Crystal; Space group; Case; Method; Remark; Result; expt.
CrB-type vanadium monoboride; Cmcm; -0.8% axial strain in the [010] direction; PET-OMAD-S (machine-learned potential); -; lowest Γ-point phonon frequency excluding acoustic modes (imaginary reported as negative) 285.2 cm^-1; -
Y2AgCu intermetallic; P4/mmm; -; DFT (r2SCAN); -; "phonon resistivity ρ_ph perpendicular to c at T = 300 K 19.76 μΩ·cm; phonon-limited electrical resistivity ρ_c at 300 K 20.00 μΩ·cm; electron-phonon coupling parameter 0.398; electronic MFP λ_e (T = 300 K) 6.407 nm"; -
magnesium metagermanate; R32; -; mBJ; -; calculated min. direct gap 5.013 eV; MgGeO3 (Pbca): optical gap = 5.68 eV (polycrystal, 295 K, diffuse reflectance)
NaCeS2; R-3m; -; MACE-MPA-0 (machine-learned potential); -; lowest Γ-point phonon frequency excluding acoustic modes (imaginary reported as negative) 110.0 cm^-1; -
IrRh5Ni3 intermetallic; P31m; -; DFT (r2SCAN); without LO-TO splitting; highest-frequency Γ mode without LO–TO splitting 264 cm^-1; -
PbMg3Zn2Se6; Cm; -; hybrid DFT (HSE06); -; formation energy -1.0 eV per atom; -
AlGa3P2Sb2; Pm; -; hybrid DFT (HSE06); -; "average distance from Al to its 4 nearest neighbors 2.501 angstrom; average distance from Ga to its 4 nearest neighbors 2.522 angstrom"; -
HfZrIr4Ga2 intermetallic; Cmmm; -; SevenNet-l3i5 (machine-learned potential); -; "Voigt–Reuss–Hill shear modulus 57.03 GPa; Hill Young's modulus E_H 156.7 GPa; largest normal-mode wavenumber at the simulation cell's Brillouin-zone center 239.4 cm^-1; formation energy referenced to the I4/mmm phases of HfIr2Ga and ZrIr2Ga -1.774 meV/atom; Hill-averaged Poisson ratio 0.373; longitudinal sound velocity v_l (polycrystalline) 4.284 km/s"; -
TaRh; P21/m; -; SCAN+rVV10; doubtful: it includes the strain energy of another functional's geometry; formation energy -0.5 eV per atom; -
Sr2IrPdN2; Pmmm; -; MACE-MPA-0 (machine-learned potential); -; bulk modulus K 76 GPa; -
dimolybdenum carbide; P-31m; -; HSE12s; -; atomic volume 12 Å³ per atom; -
Ru4NiAu; P4/mmm; -; DFT (r2SCAN); -; lowest Γ-point phonon frequency excluding acoustic modes (imaginary reported as negative) 77.01 cm^-1; -
monoclinic silver carbonate; -; [001]–[010] shear strain: +2.25%; hybrid DFT (HSE06); -; lowest Γ-point phonon frequency excluding acoustic modes (imaginary reported as negative) 18.49 cm^-1; -
Cd4ZnSTe4; R3m; -; DFT (r2SCAN); -; lowest Γ-point phonon frequency excluding acoustic modes (imaginary reported as negative) 21.93 cm^-1; -
Li5Pd intermetallic; P-62m; -; HSE03; -; atomic volume 16 Å³ per atom; -
Zn4SnGeO8; F-43m; -; DFT (r2SCAN); -; conduction-band effective mass 0.24 m₀; -
Ta5Pt intermetallic; C2/m; -; DFT (LDA); -; density of states N(E) averaged over approximately E_F ± 0.2 eV 0.677 states/eV per atom; -
ZrPtPdZn intermetallic; F-43m; -; DFT-PBEsol; -; lowest Γ-point phonon frequency excluding acoustic modes (imaginary reported as negative) 89.12 cm^-1; -
SnPS3; R-3; -2% axial strain in the [11-20] direction; hybrid DFT (HSE06); -; calculated band gap 2.1 eV; -
RuAu3 intermetallic; Cmmm; -; hybrid DFT (HSE06); without LO-TO splitting; highest-frequency Γ mode without LO–TO splitting 170 cm^-1; -
zirconium tantalum carbide ZrTaC2; P4mm; -; DFT-PBEsol; -; atomic volume 12 Å³ per atom; -
HgMg3Se3Te; P3m1; (11-20) biaxial strain, ε = -2.4%; mBJ; -; calculated min. direct gap 1.389 eV; -
cesium sodium cadmium telluride CsNaCdTe2; I-4m2; -; DFT-PBEsol; -; "crystal density 4.972 g/cm^3; average nearest-neighbor distance 3.153 angstrom; lattice parameter a 4.758 angstrom; c lattice constant 15.45 angstrom; mean distance between the tellurium site and the 4 closest atoms 2.947 angstrom"; -
Cd4MgS4Te; I-4m2; -; AM05+U; doubtful; direction-averaged hole mass m_h (harmonic mean) 0.570 m₀; -